First-principles data

NbRe in Pm$\bar{3}$m, No. 221 / anisotropic Eliashberg theory in PBEsol / critical temperature within the anisotropic Migdal–Eliashberg formalism 0.0 K; vs expt.: NbRe (D8_b (sigma, FeCr type), P42/mnm): superconducting temperature = 3.8 K
CuSe2 in Pa-3 / anisotropic Eliashberg theory in PBEsol / critical temperature within the anisotropic Migdal–Eliashberg formalism 3.2 K; vs expt.: superconducting temperature = 2.4 K (by resistivity and specific heat, on a single crystal)
Nb2B2C in R-3m / anisotropic Eliashberg theory in PBEsol / critical temperature within the anisotropic Migdal–Eliashberg formalism 10.9 K
NaCaPdH$_{6}$ in F$\bar{4}$3m, No. 216 / anisotropic Eliashberg theory in PBEsol / critical temperature within the anisotropic Migdal–Eliashberg formalism 3.7 K
LiPdBi in F$\bar{4}$3m, No. 216 / anisotropic Eliashberg theory in PBEsol / critical temperature within the anisotropic Migdal–Eliashberg formalism 0.9 K
BaPtSb in P$\bar{6}$m2, No. 187 / anisotropic Eliashberg theory in PBEsol / critical temperature within the anisotropic Migdal–Eliashberg formalism 3.3 K; vs expt.: superconducting temperature = 1.64 K (by heat capacity, on single crystals)
Y$_{4}$CuS$_{3}$ in I4/mmm, No. 139 / anisotropic Eliashberg theory in PBEsol / critical temperature within the anisotropic Migdal–Eliashberg formalism 0.3 K
RuCu$_{2}$Be$_{3}$ in P$\bar{3}$m1, No. 164 / anisotropic Eliashberg theory in PBEsol / critical temperature within the anisotropic Migdal–Eliashberg formalism 2.0 K
alpha-thorium disilicide / anisotropic Eliashberg theory in PBEsol / critical temperature within the anisotropic Migdal–Eliashberg formalism 3.1 K; vs expt.: superconducting temperature = 3.2 K (ThSi2 type (tI12))
ScBeSi in P4/nmm, No. 129 / anisotropic Eliashberg theory in PBEsol / critical temperature within the anisotropic Migdal–Eliashberg formalism 0.8 K
YbMgGa$_{4}$ in P$\bar{6}$m2, No. 187 / anisotropic Eliashberg theory in PBEsol / critical temperature within the anisotropic Migdal–Eliashberg formalism 0.0 K
CsCl-type CuBe / anisotropic Eliashberg theory in PBEsol / critical temperature within the anisotropic Migdal–Eliashberg formalism 0.0 K
ordered Hf$_{0.75}$Zr$_{0.25}$N in Pm$\bar{3}$m, No. 221 / anisotropic Eliashberg theory in PBEsol / critical temperature within the anisotropic Migdal–Eliashberg formalism 7.3 K
ThHg$_{2}$ in P6$_{3}$/mmc, No. 194 / anisotropic Eliashberg theory in PBEsol / critical temperature within the anisotropic Migdal–Eliashberg formalism 0.0 K
LiYPt2As2 in P63/mmc / anisotropic Eliashberg theory in PBEsol / critical temperature within the anisotropic Migdal–Eliashberg formalism 2.7 K
NbBi$_{4}$ in P4/mcc, No. 124 / anisotropic Eliashberg theory in PBEsol / critical temperature within the anisotropic Migdal–Eliashberg formalism 0.9 K